V4Pd2AlBi (space group Cm) / r2SCAN+rVV10 / calculated bandgap 0.00 eV
AgZn<sub>2</sub>GaO<sub>4</sub> (space group P2/m) / PBEsol / calculated bandgap 0.67 eV
half-Heusler HfPtGe / PW91 / calculated bandgap 1.06 eV
TaAsCl, two-dimensional crystal / PBEsol / calculated bandgap 0.00 eV
In2AlP2As (space group Imm2) / PBE / calculated bandgap 0.86 eV
InAl<sub>2</sub>P<sub>2</sub>Sb (space group P3m1) / PW91 / calculated bandgap 0.53 eV
cristobalite-type BAsO<sub>4</sub> (space group I-4) / GW (G0W0 from PBE) / calculated bandgap 7.17 eV
Al<sub>4</sub>B<sub>4</sub>N<sub>7</sub>P (space group Pmm2) / rev-vdW-DF2 / calculated bandgap 1.50 eV
Cd<sub>4</sub>Zn<sub>2</sub>S<sub>3</sub>Se<sub>3</sub> (space group P3m1) / PBE / calculated bandgap 0.59 eV
WSi<sub>2</sub> (space group Immm), cell parameters taken from TiSi<sub>2</sub> / PBE / calculated bandgap 0.00 eV [expt.: WSi2 (hexagonal, P6222): band gap 0.4 eV (film, resistivity vs temperature)]
ScAlIn<sub>2</sub>O<sub>6</sub> (space group R3), -1.2% isotropic strain within the (10-10) plane / B3LYP / calculated bandgap 4.61 eV
RuCo11 (space group Pmm2), -2% biaxial strain in the (001) plane / r²SCAN / calculated bandgap 0.00 eV
Ag3Sn (space group P-6m2) / PBE / calculated bandgap 0.00 eV [expt.: Ag3Sn (Pmmn): band gap 0 eV (a metal, no gap)]
Ba<sub>2</sub>LaTaO<sub>6</sub> (space group C2/m), (001) in-plane biaxial strain of +2%, no out-of-plane cell relaxation / LAK / calculated bandgap 4.25 eV
MoO<sub>3</sub>, two-dimensional crystal, isotropic in-plane strain of +0.75% / LDA / calculated bandgap 1.74 eV
Ga<sub>4</sub>AlP<sub>2</sub>As<sub>3</sub> (space group R3m), -1.5% isotropic strain within the (0001) plane / PBE+D4 / calculated bandgap 0.99 eV
Na2Mg2CS (space group P4mm) / PW91 / calculated bandgap 0.70 eV
InGa<sub>3</sub>P<sub>2</sub>As<sub>2</sub> (space group Pmm2), (001) in-plane biaxial strain of +1%, no out-of-plane cell relaxation / BLYP / calculated bandgap 0.53 eV
MgGaAlO<sub>4</sub> (space group Imma), +1.5% isotropic strain within the (001) plane / HSE06@PBE / calculated bandgap 5.52 eV
Zn<sub>4</sub>S<sub>3</sub>Se (space group P3m1), +1% isotropic strain within the (0001) plane / PBEsol / calculated bandgap 1.55 eV
MoTe<sub>2</sub> (space group Pa-3), at 1.5 GPa / r²SCAN / calculated bandgap 0.00 eV [expt.: MoTe2 (2H hexagonal, P63/mmc) at ambient pressure: band gap 0.83 eV]
BiSbSTe<sub>2</sub> (space group R3m) / r²SCAN / calculated bandgap 0.28 eV
A-type Y<sub>2</sub>O<sub>3</sub> (space group P-3m1) / GW (G0W0 from PBE) / calculated bandgap 5.77 eV [expt.: Y2O3 (Ia-3): band gap 5.6 eV (approximate)]
InAlO<sub>3</sub> (space group Cm), +0.8% isotropic strain within the (010) plane / PBEsol / calculated bandgap 1.91 eV
W2MoO9 (space group Cmmm) / r²SCAN / calculated bandgap 0.57 eV
NiCu (space group Cmmm) / vdW-DF-C09 / calculated bandgap 0.00 eV
In<sub>3</sub>ScAl<sub>2</sub>N<sub>6</sub> (space group P31m) / PBEsol / calculated bandgap 1.30 eV
In<sub>2</sub>Al<sub>2</sub>As<sub>2</sub>SbP (space group Pm) / HSE06 / calculated bandgap 1.02 eV
GaTe, two-dimensional crystal, +0.75% uniaxial strain along the shortest lattice vector / PBEsol / calculated bandgap 1.47 eV
In<sub>2</sub>PAs (space group P-4m2), +2% isotropic strain within the (100) plane / PBE+SOC / calculated bandgap 0.00 eV
Mg<sub>2</sub>PCl (space group R3m), -2.4% isotropic strain within the (0001) plane / PBEsol (remark: doubtful: the gap is so narrow that the bands may be crossed or inverted) / calculated bandgap 0.11 eV
GaSb3STe5 (space group R3m) / LDA / calculated bandgap 0.00 eV